{"formula": "Al₃FeAc₄O₁₂", "sg": "Im3̄m", "xc": "r²SCAN", "ΔH_f [eV atom⁻¹]": -3.39}
{"formula": "GeSiTe₃ (101̄3)", "sg": "P3̄1m", "xc": "r2SCAN+rVV10", "E_vac − E_F [eV]": 4.92}
{"formula": "Sn₄CoFe", "sg": "I422", "xc": "r²SCAN", "magnetization M [Bohr magnetons per atom]": 0.00}
{"formula": "LiCuZn4Al2O8", "sg": "Pm", "xc": "r²SCAN", "cell volume per atom [Å³/atom]": 11.2}
{"formula": "Al₃Cu₂Gd₃O₁₂", "sg": "Ia3̄d", "xc": "r2SCAN+U", "cell volume per atom [Å³/atom]": 11.4}
{"formula": "Pd₂Lu₃", "sg": "I4/mmm", "xc": "r2SCAN+rVV10", "theoretical density [g/cm^3]": 11.21, "cohesive energy of the solid [eV atom⁻¹]": 5.25, "D(E_F) [per eV per atom]": 0.748}
{"formula": "Ir₂Hf₂La (105)", "sg": "I4/mmm", "xc": "r²SCAN", "specific surface energy [J m-2]": 1.63}
{"formula": "Pt₃B", "sg": "P6₃22", "xc": "r²SCAN", "theoretical density [g/cm^3]": 18.12, "ΔE vs. competing phases [meV atom⁻¹]": 51, "cohesive energy of the solid [eV atom⁻¹]": 5.97, "D(E_F) [per eV per atom]": 0.32}
{"formula": "nickel(II) tellurite", "sg": "Pnma", "measured": "ordered moment 1.88 μB (for Ni, along b, 2.5 K, neutron powder diffraction)", "xc": "HSE", "largest local moment [μB]": 1.72, "saturation magnetization [T]": 0.00, "magnetic energy difference ΔE = E_other − E_FM (lowest-energy other order) [meV per magnetic atom]": -21}
{"formula": "Rh₂NaB₂", "sg": "Fddd", "xc": "r²SCAN", "calculated bandgap [eV]": 0.00}
{"formula": "NiScBC (111)", "sg": "P4/nmm", "xc": "the study of adsorption in HSE06+D4 (starting from r2SCAN's structures)", "hydrogen adsorption energy E_ads at the HSE06-D4 level [eV]": -0.92, "energy of adsorption of CO from the D4-corrected HSE06 hybrid functional [eV]": -1.90, "difference in adsorption energies (H minus CO) at the HSE06-D4 level [eV]": 0.98}
{"formula": "Mn₂LiSi₂Te₆", "sg": "P312", "xc": "the study of a magnetic slab (r2SCAN)", "increase in the most magnetic element's local moment at the surface [μB]": -0.13}
{"formula": "Zr₁₅CuBi₁₆O₅₆", "sg": "P1", "xc": "r²SCAN", "cell volume per atom [Å³/atom]": 14.8}
{"formula": "NbHfTe₄", "sg": "P2/m", "xc": "r²SCAN", "remark": "the magnetic order is undecided", "largest local moment [μB]": 0.74, "saturation magnetization [T]": 0.06, "absolute spin polarisation at the Fermi level [%]": 44, "magnetic energy difference ΔE = E_other − E_FM (lowest-energy other order) [meV per magnetic atom]": 2}
{"formula": "HfPb₃O₈", "sg": "P2", "xc": "r²SCAN", "ΔH_f [eV atom⁻¹]": -1.65}
{"formula": "zinc-blende indium monoarsenide (110)", "measured": "ionisation energy 5.42 eV ((110) face)", "xc": "r2SCAN+rVV10", "ionization potential [eV]": 5.10}
{"formula": "Li₂Ca(CO₃)₂·2H₂O (100)", "sg": "P2₁/c", "xc": "band alignment in G0W0 (on r2SCAN's bands)", "G0W0 ionization potential [eV]": 8.27, "G0W0 electron affinity [eV]": -0.57}
{"formula": "HgAg₂GeS₄", "sg": "I4̄2m", "measured": "HgAg2GeS4 (orthorhombic): density 5.629 g/cm³ (calculated from X-ray cell)", "xc": "r²SCAN", "theoretical density [g/cm^3]": 5.53, "ΔE vs. competing phases [meV atom⁻¹]": 11, "cohesive energy of the solid [eV atom⁻¹]": 3.01}
{"formula": "KNaTa2O6", "sg": "Fm-3m", "case": "(211) surface", "xc": "r²SCAN", "specific surface energy [J m-2]": 1.12}
{"formula": "Rh₄Ru₁₁La₄GeAs₄₈", "sg": "R3̄", "xc": "r²SCAN", "compression modulus [GPa]": 128}
{"formula": "K8Sr9Sn7HCl38F", "sg": "P1", "xc": "HSE", "calculated bandgap [eV]": 3.92}
{"formula": "Ag₃Si₈H₈I₃", "sg": "P321", "xc": "r²SCAN", "calculated bandgap [eV]": 1.95}
{"formula": "Ni₁₅Sc₆Si₇", "sg": "R3m", "xc": "r²SCAN", "modulus of rigidity (G) [GPa]": 88, "modulus of elasticity [GPa]": 224}
{"formula": "Ni₅Fe₄", "sg": "C2/m", "xc": "r²SCAN", "magnetization M [Bohr magnetons per atom]": 1.69}
{"formula": "V₈TaSn₂GdO₂₈", "sg": "P1̄", "xc": "r2SCANh", "calculated minimum direct band gap [eV]": 3.80, "theoretical density [g/cm^3]": 3.58, "ΔE vs. competing phases [meV atom⁻¹]": 9}
{"formula": "BiGa₁₉As₂₀", "sg": "I4̄", "xc": "r2SCANh", "magnetization M [Bohr magnetons per atom]": 0.00}
{"formula": "AlPO4", "sg": "Cmcm", "case": "(112) surface", "xc": "r²SCAN", "ionization potential [eV]": 8.13}
{"formula": "K₄SO₄Te", "sg": "Pmc2₁", "xc": "HSE", "ΔH_f [eV atom⁻¹]": -1.69}
{"formula": "Zn₃Zr", "sg": "Fm3̄m", "xc": "r²SCAN", "theoretical density [g/cm^3]": 7.48, "cohesive energy of the solid [eV atom⁻¹]": 2.70, "D(E_F) [per eV per atom]": 0.302}
{"formula": "Bi₂Mg₅Te₂", "sg": "P4̄m2", "case": "neutral vacancy on the Te sublattice, Te-rich chemical potentials", "xc": "r2SCAN+rVV10", "formation energy [eV]": 3.96}
{"formula": "MgPbCl₆", "sg": "P3̄1c", "case": "substitutional Li on the Mg site", "xc": "r2SCAN+rVV10, against HSE06's band edges", "E_A − E_V [eV]": 1.49, "trap depth of the deepest defect level, relative to the nearest band edge [eV]": 1.37}
{"formula": "hexagonal Mn5Ge3", "sg": "P63/mcm", "xc": "revTPSS", "cell volume per atom [Å³/atom]": 13.2}